Simulation summary

ScInS3 [Fddd], temperature: 600, bands: hse06, carriers: holes, doping: 19 / strained cells' levels (r2SCAN, without spin-orbit coupling) / deformation potential E_def of the valence band 1.1 eV
Cu2AlS3 [Cc] / r2SCAN+rVV10 / magnetic moment 0.00 μB per atom
CaHBr [P4/nmm] / optB86b-vdW / atomic volume 19.2 A^3/atom; vs experimental value: volume = 19.62 Å³/atom (diffraction)
Hf5O2N5 [C2/m] / r2SCAN, with independent particles / imaginary part of the film's refractive index at 193 nm 1.33 / real part of the film's complex refractive index at 193 nm 2.61 / thickness for OD 3 at 193 nm 77 nm